* Al<sub>3</sub>BO<sub>6</sub> in P2<sub>1</sub>/m: r²SCAN theoretical energy band gap 5.41 eV
* CaAl<sub>2</sub>P<sub>2</sub> (calcium aluminum phosphide) in P6<sub>3</sub>/mmc: HSE theoretical energy band gap 0.85 eV
* GeNb<sub>7</sub>S<sub>16</sub> in P-1: HSE theoretical energy band gap 0.32 eV
* barium tungstate-II: HSE theoretical energy band gap 5.16 eV
* Rb4Si11O24 in P-4: r²SCAN theoretical energy band gap 4.21 eV
* Cs-Ag compound CsAg in Cmcm: HSE06+D3 theoretical energy band gap 0.00 eV
* W-Pt compound WPt in Pmma: OFR2 theoretical energy band gap 0.00 eV
* Sr<sub>2</sub>TeSe in R-3m: HSE theoretical energy band gap 2.56 eV
* BeGaAsTe in R3m: G0W0 with spin-orbit coupling theoretical energy band gap 1.79 eV
* NiAs-type MgTe in P63/mmc: DD-RSH-CAM with spin-orbit coupling theoretical energy band gap 1.42 eV; vs experiment: MgTe (F-43m): band gap = 3.6 eV
* gallium monoxide (GaO) in Pbca: r²SCAN theoretical energy band gap 2.34 eV
* RbInSe2 in C2/c: HSE theoretical energy band gap 2.55 eV
* copper chromite (CuCr<sub>2</sub>O<sub>4</sub>) in I4<sub>1</sub>/amd: r2SCAN+U theoretical energy band gap 0.13 eV
* double perovskite Ba2MgO6U: HSE theoretical energy band gap 3.94 eV
* Cu<sub>3</sub>GaAl<sub>10</sub>O<sub>18</sub> (copper gallium aluminum oxide) in C2/m: an optimally tuned hybrid with spin-orbit coupling theoretical energy band gap 4.67 eV
* zinc orthoborate (Zn<sub>3</sub>(BO<sub>3</sub>)<sub>2</sub>) in P-1: HSE theoretical energy band gap 4.73 eV
* TbHoIn<sub>2</sub>O<sub>6</sub> (terbium holmium indium oxide) in Pmc2<sub>1</sub>: HSE (remark: 4f levels left out) theoretical energy band gap 4.23 eV
* CsCa2W2ReO12 in C2/c: r²SCAN theoretical energy band gap 3.40 eV
* GaAlAs<sub>2</sub> (gallium aluminum arsenide) in P6<sub>3</sub>mc: HSE theoretical energy band gap 1.69 eV
* CuGaSi<sub>2</sub>P<sub>4</sub> in I-42m: HSE06+D3 theoretical energy band gap 1.18 eV
* Cd<sub>2</sub>SnSiP<sub>4</sub> in I-4: G0W0 with spin-orbit coupling theoretical energy band gap 1.95 eV
* MgHf<sub>3</sub>C<sub>2</sub> (magnesium hafnium carbide) in P6<sub>3</sub>/mmc: r²SCAN theoretical energy band gap 0.00 eV
* Y<sub>4</sub>Fe<sub>2</sub>O<sub>9</sub> (yttrium iron oxide) in P2<sub>1</sub>/c: r2SCANh theoretical energy band gap 3.53 eV
* LiNb<sub>8</sub>O<sub>16</sub> (lithium niobium oxide) in P-1: r2SCANh theoretical energy band gap 0.19 eV